At the hybrid DFT (HSE06) level, NbAsO5 (P4/n) shows a calculated largest gap near E$_{F}$ of 4.839 eV and a calculated E$_{gap}$ (HOMO-LUMO) of 4.839 eV.

At the DFT (PBEsol) level, AlGa$_{6}$CN$_{6}$ (C222$_{1}$) (dopants on mutually distant sites) (remark: doubtful: the moment doesn't fit the electron count, so bands are partly filled on this k-mesh) shows a calculated largest gap near E$_{F}$ of 1.618 eV and a calculated E$_{gap}$ (HOMO-LUMO) of 0.000 eV.

According to hybrid DFT (HSE06), Fe substituting for Mo (site 4 of 4) in Mo2S3Te (Pmm2) (1 in 8) (remark: doubtful: the moment doesn't fit the electron count, so bands are partly filled on this k-mesh) has a calculated largest gap near E$_{F}$ of 0.234 eV, a calculated E$_{gap}$ (HOMO-LUMO) of 0.000 eV, a net spin magnetisation per cell of 2.5 μ_B and a maximum site-projected spin moment of 3.290 μ_B.

At the rVV10 level, v$_{F}$[0] (site 2 of 3) in CrGe$_{2}$F$_{6}$ (P-1) (36-atom supercell) (remark: doubtful) shows a calculated largest gap near E$_{F}$ of 0.427 eV.

According to HSE12, K$_{16}$BC$_{15}$ (P2) has a calculated largest gap near E$_{F}$ of 2.451 eV, a calculated E$_{gap}$ (HOMO-LUMO) of 2.451 eV and a maximum site-projected spin moment of 0.165 μ_B.

At the GW (G₀W₀@r2SCAN) level, In$_{Ag}$ in orthorhombic AgCNS (on 1 of 8 sublattice sites) shows a calculated largest gap near E$_{F}$ of 4.050 eV and a calculated E$_{gap}$ (HOMO-LUMO) of 4.050 eV. Experimentally, AgCNS (C2/c) has a band gap of 3.4 eV (powder, nanostructure, diffuse reflectance).

At the HISS level, cubic aluminum fluoride shows a calculated largest gap near E$_{F}$ of 11.44 eV and a calculated E$_{gap}$ (HOMO-LUMO) of 11.44 eV. In the lab, AlF3 (R-3c) shows a band gap of 11.0 eV (approximate value).

At the B3PW91 level, Ba substituting for K (12-fold site) in K3CrO8 (I-42m) (1 in 6) shows a calculated largest gap near E$_{F}$ of 2.024 eV, a calculated E$_{gap}$ (HOMO-LUMO) of 0.000 eV, a net spin magnetisation per cell of 3 μ_B and a maximum site-projected spin moment of 1.790 μ_B.

At the MS-PBEl level, Ge$_{Ni}$ in barium nickelate (P6$_{3}$mc) (on 1 of 6 sublattice sites) shows a calculated largest gap near E$_{F}$ of 1.959 eV and a calculated E$_{gap}$ (HOMO-LUMO) of 1.959 eV.

According to hybrid DFT (HSE06), P$_{S}$ (next to 4 Hg) in ZnHg$_{3}$S$_{2}$Se$_{2}$ (Pmm2) (on 1 of 8 sublattice sites) has a calculated largest gap near E$_{F}$ of 0.389 eV and a calculated E$_{gap}$ (HOMO-LUMO) of 0.000 eV.

According to HISS, S$_{Br}$[0] in a sheet of ZrSHBr (48-atom supercell) (remark: doubtful: the k-mesh, or the interpolation on it, may be too coarse) has a calculated largest gap near E$_{F}$ of 3.214 eV.

At the HISS level, substitutional vanadium on the Te site (3-fold site) in digallium pentatelluride (I4/m) (on 1 of 20 sublattice sites) shows a calculated largest gap near E$_{F}$ of 0.671 eV, a calculated E$_{gap}$ (HOMO-LUMO) of 0.671 eV, a net spin magnetisation per cell of 3 μ_B and a maximum site-projected spin moment of 2.744 μ_B. Measurements on Ga2Te5 (I4/m) find a smallest direct gap of 1.36 eV (film, optical absorption corrected for scattering).

According to DD-RSH-CAM, CdZn$_{2}$Te$_{3}$ (Cmc2$_{1}$) has a calculated largest gap near E$_{F}$ of 2.317 eV and a calculated E$_{gap}$ (HOMO-LUMO) of 2.317 eV.

According to DFT (r2SCAN), CSiO$_{4}$ (P2$_{1}$) has a calculated largest gap near E$_{F}$ of 7.076 eV and a calculated E$_{gap}$ (HOMO-LUMO) of 7.076 eV.

At the DFT (LDA) level, Y$_{Lu}$ in fergusonite lutetium tantalate (C2/c) (on 1 of 4 sublattice sites) shows a calculated largest gap near E$_{F}$ of 3.981 eV and a calculated E$_{gap}$ (HOMO-LUMO) of 3.981 eV.

At the PBEsol+D3 level, v$_{O}$[0] (3-fold site) in indium arsenate (Cmcm) (36-atom supercell) shows a calculated largest gap near E$_{F}$ of 1.574 eV and a calculated E$_{gap}$ (HOMO-LUMO) of 1.574 eV.

At the hybrid DFT (HSE06) level, v$_{Te}$[0] in NbCu$_{3}$Se$_{3}$Te (R3m) (32-atom supercell) shows a calculated largest gap near E$_{F}$ of 1.715 eV and a calculated E$_{gap}$ (HOMO-LUMO) of 1.715 eV.

At the DFT (r2SCAN) level, v$_{Si}$[0] (site 2 of 12) in GeSi$_{3}$ (Pm) (32-atom supercell) shows a calculated largest gap near E$_{F}$ of 0.642 eV and a calculated E$_{gap}$ (HOMO-LUMO) of 0.642 eV.

According to MN15, As$_{Se}$ in PdFr$_{2}$Se$_{2}$ (Immm) (on 1 of 14 sublattice sites) has a calculated largest gap near E$_{F}$ of 2.604 eV, a calculated E$_{gap}$ (HOMO-LUMO) of 2.604 eV, a net spin magnetisation per cell of 1 μ_B and a maximum site-projected spin moment of 0.367 μ_B.

At the rVV10 level, Si$_{Al}$ in AlGa$_{3}$Se$_{3}$S (P6$_{3}$mc) (on 1 of 6 sublattice sites) shows a calculated largest gap near E$_{F}$ of 0.568 eV and a calculated E$_{gap}$ (HOMO-LUMO) of 0.000 eV.

At the hybrid DFT (HSE06) level, a neutral S interstitial in MgY2S4 (Cmc21) (42-atom cell) shows a calculated largest gap near E$_{F}$ of 2.329 eV and a calculated E$_{gap}$ (HOMO-LUMO) of 2.329 eV. As measured, undoped MgY2S4 (phase not stated) has a band gap of 2.38 eV (monoclinic).

At the hybrid DFT (HSE06) level, N substituting for P (site 1 of 8) in Ga3Al3B2P8 (R3m) (1 in 24) shows a calculated largest gap near E$_{F}$ of 1.356 eV and a calculated E$_{gap}$ (HOMO-LUMO) of 1.356 eV.

According to r2SCAN+rVV10, Hf$_{Al}$ in AlWO$_{4}$ (C2/m) (on 1 of 6 sublattice sites) (remark: doubtful: the cell's symmetry or starting geometry may have kept it from a lower structure) has a calculated largest gap near E$_{F}$ of 0.757 eV and a calculated E$_{gap}$ (HOMO-LUMO) of 0.000 eV.

According to hybrid DFT (HSE06), MgIn2Se4 (I-42m) has a calculated largest gap near E$_{F}$ of 1.993 eV and a calculated E$_{gap}$ (HOMO-LUMO) of 1.993 eV.